Calculated properties

formula & space group & system & observed & method & remark & result \\
\hline
WMo5N3 & P3m1 & - & - & PET-MAD-S 1.6 (machine-learned potential) & without LO-TO splitting & highest Γ-point phonon frequency 547 cm^-1 \\
PuSn & Fm-3m & - & - & DFT-HSE06 & not the ground state; doubtful & elastic stiffness c11 108.4 GPa; elastic stiffness c12 -0.99 GPa; elastic stiffness c44 -22.09 GPa \\
C7H9NO2S & P1 & - & - & rVV10 & doubtful: the cell isn't fully relaxed & effective mass of electrons 1.87 m_0 \\
trigonal Ba3Au2Zn2P4 & P-3m1, trigonal & P = 8 GPa & - & DFT-PBEsol & - & density of electronic states g(E) within roughly 0.4 eV on either side of the Fermi level 0.196 states/eV per atom \\
monoclinic Ag2YGaGeO6 & C2, monoclinic & P = 1.5 GPa & - & DFT-HSE06 & - & longest Ge bond length in the first coordination shell 1.957 Å; volumetric strain -1.521 % \\
α-Bi2SeO5 & Aem2, orthorhombic & - & - & DFT-r2SCAN & - & theoretical minimum vertical band gap 3.395 eV \\
hexagonal GeO2 & - & -3% [0001] uniaxial strain & unstrained GeO2 (P3121): volume 13.54 Å³/atom (298 K, diffraction) & DFT-r2SCAN & - & volume per atom 13.4 Å³ per atom \\
monoclinic Fe2CuPdTe8 & C2/m, monoclinic & - & - & DFT-PBEsol & - & average Cu-site bond length (6 nearest neighbors) 2.675 Å \\
Ga4As3Sb & P-43m & - & - & DFT (LDA) & - & empirical Vickers hardness estimate 5.886 GPa; isotropic aggregate VP 4.688 km s⁻¹; shear sound speed (polycrystalline) 2.663 km s⁻¹; Debye characteristic temperature from elastic data 307.2 K \\
tetragonal SnTiO3 & I4/m, tetragonal & - & - & TPSS & doubtful: it includes the strain energy of another functional's geometry & formation energy per atom -2.36 eV per atom \\
Nb6InGa & Pm-3 & +2.4% uniaxial strain along [111] & - & MS2 & doubtful: the cells may differ in a second way, such as a distortion that only some of them made, so their differences needn't come from the stated change & density of electronic states g(E) within roughly 0.2 eV on either side of the Fermi level 1.302 states/eV per atom \\
orthorhombic Ag8In2SnPbSb4 & Cmmm, orthorhombic & - & - & HSEsol & - & theoretical bandgap energy 0.00 eV \\
orthorhombic Au4AgSb & Cmmm, orthorhombic & - & - & DFT-r2SCAN & - & density of electronic states g(E) within roughly 0.2 eV on either side of the Fermi level 0.301 states/eV per atom \\
trigonal GeBi4STe6 & P-3m1, trigonal & - & - & r²SCAN+rVV10 & - & formation energy per atom -0.26 eV per atom \\
hexagonal ZrAgIn & P-62m, hexagonal & - & - & DFT-r2SCAN & - & elastic stiffness c33 134.0 GPa; elastic stiffness c44 65.16 GPa; νH 0.307; isotropic aggregate VP 4.485 km s⁻¹; shear sound speed (polycrystalline) 2.367 km s⁻¹; Debye characteristic temperature from elastic data 288.3 K \\
triclinic Ag2B2SSe3 & P1, triclinic & P1 ordering, 50% unlike pairs & - & DFT-PBEsol & - & volume per atom 17.7 Å³ per atom \\
hexagonal Zr3IrCoNiAl3 & P-6, hexagonal & (0001) plane strained biaxially by +3.6%, remaining dimensions unchanged & - & BLYP & - & density of electronic states g(E) within roughly 0.2 eV on either side of the Fermi level 0.551 states/eV per atom \\
triclinic HfZr2S5Te & P1, triclinic & +2% (001) biaxial strain & - & rev-vdW-DF2 & doubtful & effective mass of electrons 0.68 m_0 \\
C13H10N4Te5 & C2 & +1.5% biaxial strain in the (010) plane & - & rVV10 & doubtful & effective mass of electrons 3.73 m_0 \\
trigonal LaErAg2Si2 & P-3m1, trigonal & - & - & PET-OMat-S (machine-learned potential) & without LO-TO splitting & highest Γ-point phonon frequency 282 cm^-1 \\
monoclinic Mg3Al2P4 & C2/c, monoclinic & P = 6 GPa & - & PET-MAD-S 1.6 (machine-learned potential) & - & volume per atom 18.2 Å³ per atom \\
hexagonal Co6AlGaSi4 & P6/mmm, hexagonal & - & - & PET-OMat-S (machine-learned potential) & - & formation energy per atom -0.45 eV per atom \\
tetragonal Ba4Hf3O10 & I4/mmm, tetragonal & -1% [001] uniaxial strain & - & DFT-HSE06 & - & theoretical bandgap energy 5.11 eV \\
monoclinic Pt2MoTeSe5 & Cm, monoclinic & - & - & WC & - & volume per atom 21.1 Å³ per atom \\